[HSE06+D3(BJ)] Sn₃VS₃Se₅ (space group #6), sheet, 2 layers (remark: doubtful): ionisation energy = 6.16 eV
[LDA] NaGeSb(101̄0) surface (space group #186), 7.0 Å film: ionisation energy = 3.75 eV
[GGA-PBEsol] Cu₂MgSiSe₃Te(010) surface (space group #8), 4.1 Å film: ionisation energy = 5.50 eV
[GGA-PBEsol] CsAlCl4 (space group Pnma), (100) surface, 11.6 Å film: ionisation energy = 7.22 eV
[LDA] AgCd2AlS4 (space group I-42m), (100) surface, 14.3 Å film: ionisation energy = 6.27 eV
[HSEsol] MoWS₃Se (space group #12), sheet, 1 layer (remark: doubtful): ionisation energy = 5.91 eV
[HISS] MgAs₂, (001) film, about 8 Å thick, with Bi for the outermost As: ionisation energy = 4.76 eV
[HSE12s] Na₂RbSbO₄(100) surface (space group #121), 5.9 Å film: ionisation energy = 7.12 eV
[HSE] TiRb₂F₅(010) surface (space group #71), 6.3 Å film: ionisation energy = 3.81 eV
[TM] Ge₂Si₁₀H₃, sheet, with Br for the outermost H: ionisation energy = 5.22 eV
[r²SCAN] Sn₅CdSe₆(010) surface (space group #12), 12.5 Å film: ionisation energy = 4.74 eV
[HISS] Zn₂SrP₂(100) surface (space group #139), 11.7 Å film: ionisation energy = 4.13 eV [lab value: Zn2SrP2 (P-3m1): ionisation energy = 5 eV (powder, photoelectron yield spectroscopy)]
[r²SCAN] VGdO₄, (100) film, about 7 Å thick, with S for the outermost O: ionisation energy = 6.51 eV
[HSE] Pb4CdS5 (space group Immm), (100) surface, 4.1 Å film (remark: doubtful: the cells may differ in a second way, such as a distortion that only some of them made, so their differences needn't come from the stated change): ionisation energy = 5.32 eV
[AM05] HgTl₂Br₄(001) surface (space group #12), 7.7 Å film: ionisation energy = 5.59 eV
[r²SCAN] TiHf₂Mg₃N₆, (100) film, about 13 Å thick (on the ordered crystal's own axes): ionisation energy = 4.11 eV
[LDA] MoNaO₃F(010) surface (space group #11), 7.4 Å film: ionisation energy = 8.41 eV
[r²SCAN] Cd₂MgS₃(100) surface (space group #36), 18.4 Å film: ionisation energy = 6.61 eV
[GGA-PBEsol] SrLiP(112̄0) surface (space group #187), 8.5 Å film: ionisation energy = 2.88 eV
[GGA-PBEsol] InZnCsP₂(010) surface (space group #12), 8.3 Å film: ionisation energy = 3.76 eV
[HSE] Ge₂Si₅(001) surface (space group #12), 17.6 Å film, hydrogen-capped: ionisation energy = 4.78 eV
[rVV10] Ge₆SnSe₈ (space group #148), sheet, 2 layers: ionisation energy = 5.54 eV
[HISS] Cd₃Mg₂Te₅(100) surface (space group #44), 6.9 Å film: ionisation energy = 6.21 eV
[r²SCAN] KCs₄H₅(112̄0) surface (space group #166), 4.3 Å film: ionisation energy = 3.32 eV
[GGA-PBEsol] MnCaOS(100) surface (space group #36), 3.7 Å film (remark: not the ground state; doubtful: the cells may differ in a second way, such as a distortion that only some of them made, so their differences needn't come from the stated change): ionisation energy = 3.57 eV
[HSEsol] CeCs₂I₆(111) surface (space group #225), 20.3 Å film: ionisation energy = 6.37 eV
[rSCAN] HgPdTl₂Cl₆(010) surface (space group #12), 10.2 Å film: ionisation energy = 6.52 eV
[BEEF-vdW] AlB₃N₄(112̄0) surface (space group #160), 6.7 Å film: ionisation energy = 5.62 eV
[LDA] Zn₄HgSTe₄(112̄0) surface (space group #160), 6.4 Å film: ionisation energy = 5.55 eV
[WC] SnPb₄S₄Te(112̄0) surface (space group #160), 6.3 Å film: ionisation energy = 4.57 eV
[HISS] ZrP2O6F2, Cl substituting for F in a sheet, 1 in 6 (remark: doubtful): ionisation energy = 9.74 eV
[HSE] Pb6Se5 (space group C2/m), (010) surface, 12.6 Å film (remark: doubtful: this k-mesh is coarse for a metal): ionisation energy = 4.44 eV